Computed values

a (101̄)-oriented SrCu(OH)₄·H₂O surface (No. 13) (H termination above a half-occupied layer of O and Cu, from the bulk band edges) was studied in r2SCAN, where its E_vac − E_CBM equals 3.07 eV. Within HSE06, the (001) surface of T′-La2CuO4 (I4/mmm) (ending in half a plane of CuO2 over La, from the bulk band edges) is found to have an E_vac − E_CBM of 4.68 eV. a (001)-oriented Cu₄SrS₃ surface (No. 63) (Cu termination above S, from the bulk band edges) was studied in r2SCAN, where its E_vac − E_CBM equals 4.93 eV. Within HSE06, a (201̄)-oriented ordered GeSe₁.₅S₀.₅ surface (No. 8) (Se termination above Se and 2 Ge, from the bulk band edges) is found to have an E_vac − E_CBM of 4.31 eV. a (100)-oriented type-I clathrate Si surface (2 Si termination above 4 Si, from the bulk band edges) was studied in HSE06, where its E_vac − E_CBM equals 3.83 eV. In the lab, Si (Fd-3m) shows an electron affinity of 3.83 eV ((100) face, angle-resolved UPS). a (110)-oriented AlLaO₃ surface (No. 74) (a half-occupied layer of LaO₃ termination above Al, from the bulk band edges) was studied in r2SCAN, where its E_vac − E_CBM equals 1.93 eV. a (101̄2)-oriented Al₅C₃N surface (No. 194) (a half-occupied layer of Al termination above Al, a half-occupied layer of N, C, a half-occupied layer of Al and Al, from the bulk band edges) was studied in HSE06, where its E_vac − E_CBM equals 1.89 eV. a (010)-oriented WLa₃O₇ surface (No. 11) (2 O termination above LaW, from the bulk band edges) was studied in r2SCAN+U, where its E_vac − E_CBM equals 2.56 eV. a (201̄)-oriented Bi₂P₄O₁₃ surface (No. 15) (O termination above O and 2 O, from the bulk band edges) was studied in HSE06, where its E_vac − E_CBM equals 3.18 eV. The (10-10) surface of SrZn2N2 (P-3m1) (ending in half a plane of Sr over ZnN, from the bulk band edges) was studied in HSE06 (remark: The ionisation energy lies outside the usual range, so it may be wrong), where its E_vac − E_CBM equals 0.21 eV. a (001)-oriented CaP₄ surface (No. 14) (a half-occupied layer of Ca termination above P, from the bulk band edges) was studied in HSE06, where its E_vac − E_CBM equals 2.74 eV. Within HSE06, a (101)-oriented BiInPd₂Ti₂ surface (No. 122) (a half-occupied layer of Pd termination above TiBi, Pd and TiIn, from the bulk band edges) is found to have an E_vac − E_CBM of 3.68 eV. Within r2SCAN, the (010) surface of BaMn3(PO4)3 (Imma) (ending in half a plane of O over half a plane of BaPO2, half a plane of O and MnO2, from the bulk band edges) is found to have an E_vac − E_CBM of 5.30 eV. Within r2SCAN, a (102)-oriented Cu₃TmBa₂O₆ surface (No. 123) (O (out of CuO) termination above Tm, from the bulk band edges) (remark: 4f levels left out) is found to have an E_vac − E_CBM of 4.30 eV. Within HSE06, a (201)-oriented As₂Se₃ surface (No. 62) (Se termination above As₃Se₃, from the bulk band edges) is found to have an E_vac − E_CBM of 4.28 eV. a (010)-oriented alpha-PbO2-type ZnF₂ surface (2 F termination above Zn, from the bulk band edges) was studied in HSE06, where its E_vac − E_CBM equals 3.43 eV. a (011̄)-oriented BaSi₇P₁₀ surface (No. 1) (P termination above Si, from the bulk band edges) was studied in HSE06, where its E_vac − E_CBM equals 4.65 eV. Within r2SCAN, the (010) surface of BaTa2O6 (Pbam) (ending in half a plane of Ba over O, from the bulk band edges) is found to have an E_vac − E_CBM of 2.48 eV. Within r2SCAN, a (112̄)-oriented Cu₂KH₃Se₂O₁₀ surface (No. 12) (a half-occupied layer of O termination above HO (out of HO₂), CuHSeO₂ (out of KCuHSe₂O₂), HO (out of HO₂), a half-occupied layer of O and Cu, from the bulk band edges) is found to have an E_vac − E_CBM of 6.14 eV. a (010)-oriented Y₂Ba₂O₅ surface (No. 12) (Y2Ba2O5 termination above Y2Ba2O5, from the bulk band edges) was studied in r2SCAN, where its E_vac − E_CBM equals 0.40 eV. The (111) surface of CaF2 (Fm-3m) (ending in F over Ca, from the bulk band edges) was studied in r2SCAN, where its E_vac − E_CBM equals 0.56 eV. a (001)-oriented ordered In₀.₅Ga₀.₅N surface (No. 122) (a half-occupied layer of N termination above InGa, from the bulk band edges) was studied in HSE06, where its E_vac − E_CBM equals 5.03 eV. Within HSE06, a (110)-oriented Sc₃SbO₇ surface (No. 20) (a half-occupied layer of O termination above 2 O, O, Sc₂Sb₂, O, 2 O, 2 O and O, from the bulk band edges) is found to have an E_vac − E_CBM of 2.56 eV. Within r2SCAN, a (011̄)-oriented BaRh₂P₄O₁₄ surface (No. 2) (O (out of RhO) termination above Rh (out of RhO) and O, from the bulk band edges) is found to have an E_vac − E_CBM of 4.29 eV. Within r2SCAN+rVV10, a (0001)-oriented Mo₃Se₄S₂ surface (No. 156) (S termination above Mo, S and Se, from the bulk band edges) is found to have an E_vac − E_CBM of 4.88 eV. a (101̄2)-oriented IrFeZnO₆ surface (No. 163) (O termination above 2 O, O and FeIr, from the bulk band edges) was studied in r2SCAN, where its E_vac − E_CBM equals 6.44 eV. Within HSE06, the (101) surface of chalcopyrite CuGaSe2 (I-42d) (ending in Se over Ga, Se and Ga, from the bulk band edges) is found to have an E_vac − E_CBM of 4.29 eV. Experiment gives CuGaSe2 (I-42d) an electron affinity of 4 eV. Within HSE06, a (201̄)-oriented monoclinic GeP surface (P termination above 2 P, from the bulk band edges) is found to have an E_vac − E_CBM of 4.00 eV. Within r2SCAN+rVV10, the (001) surface of Pb3SnTe4 (P4/mmm) (ending in PbTe over PbTe and PbTe, from the bulk band edges) is found to have an E_vac − E_CBM of 3.66 eV. Within r2SCAN, the (010) surface of Ir2S3 (Pbcn) (ending in S over 2 S, from the bulk band edges) is found to have an E_vac − E_CBM of 4.84 eV. Within HSE06, a (101̄)-oriented SO₃ surface (No. 14) (O termination above S, from the bulk band edges) is found to have an E_vac − E_CBM of 3.12 eV. Within r2SCAN, a (100)-oriented Ta₂ZnO₆ surface (No. 44) (2 O termination above ZnTa₂O₂, from the bulk band edges) is found to have an E_vac − E_CBM of 3.89 eV.